* Hg3O2(SO4) (P31): HSE06 calculated smallest valence-to-conduction band separation at the same k-point 2.20 eV
* Ta2Zn2NF11 (C2, monoclinic): HSE06 net magnetization 0.00 Bohr magnetons per atom
* CrB-type CoZr: r2SCAN+rVV10 bulk modulus 132 GPa [measured: CoZr (Pm-3m): bulk modulus = 140 GPa (polycrystal, 296 K, ultrasonic)]
* YTaC2 (Pnma), (101) surface: r2SCAN surface energy σ 1.78 J/m²
* OsC2O2I2 (P-1, triclinic): r2SCAN+rVV10 ΔEf -0.59 eV per atom
* Zr15Ba4N20 (P-1, triclinic): r2SCAN density ρ 6.64 g/cc, E_coh per atom 6.58 eV per atom, total DOS at the Fermi energy 0.255 per eV per atom
* Ti3GeO8 (C222, orthorhombic): r2SCAN density ρ 4.26 g/cc, energy relative to the most stable decomposition products 30 meV/atom, E_coh per atom 6.31 eV per atom
* Zr3Si2S (Pmmn, orthorhombic): r2SCAN ΔEf -1.23 eV per atom
* IrRb3O5 (Cmcm, orthorhombic): r2SCAN ΔEf -1.31 eV per atom
* SnCdRhLi (R-3m, rhombohedral): r2SCAN+rVV10 density ρ 8.53 g/cc, energy relative to the most stable decomposition products 16 meV/atom, E_coh per atom 3.46 eV per atom, total DOS at the Fermi energy 0.29 per eV per atom
* HfSi23O48 (C2/m, monoclinic): r2SCAN0 ΔEf -2.96 eV per atom
* Gd2MgB4O10 (P21/c): HSE06 calculated smallest valence-to-conduction band separation at the same k-point 6.77 eV
* ScCeSb2 (Fd-3m, cubic): r2SCAN (remark: the magnetic order is undecided) largest site-resolved magnetic moment 1.01 Bohr magnetons, saturation magnetization 0.00 T, spin polarization ratio at the Fermi energy (absolute value) 0.00 %, energetic preference for ferromagnetism over the lowest-lying alternative ordering -35 meV per magnetic atom
* Cr3SrO4 (Pm-3n, cubic): r2SCAN atomic volume 12.4 A^3/atom
* VNbO4 (Cmmm, orthorhombic): r2SCAN density ρ 5.21 g/cc, energy relative to the most stable decomposition products 34 meV/atom, E_coh per atom 6.53 eV per atom
* Nd2La5O10 (R-3m, rhombohedral): r2SCAN (remark: 4f moments left out) net magnetization 0.00 Bohr magnetons per atom